| Formula | Symmetry | Case | Functional | Result | experiment |
|---|---|---|---|---|---|
| hexagonal Ag6MnO4 | P6_3mc | - | DFT-PBEsol | formation energy -0.3 eV per atom | - |
| tetragonal MnCoNi6 | P4/mmm | - | DFT-PBE | density of states within about 0.2 eV of the Fermi level 1.138 states/eV per atom; spin polarisation near the Fermi level -64.88 %; largest spin moment on one atom 3.284 μB | - |
| hexagonal close-packed Zn | - | - | DFT-PBEsol | volume 14 Å³ per atom | volume 15.21 Å³/atom (diffraction) |
| orthorhombic WVO4 | Cmmm | under biaxial strain of +2% in the (001) plane | DFT-PBE | volume 11 Å³ per atom | - |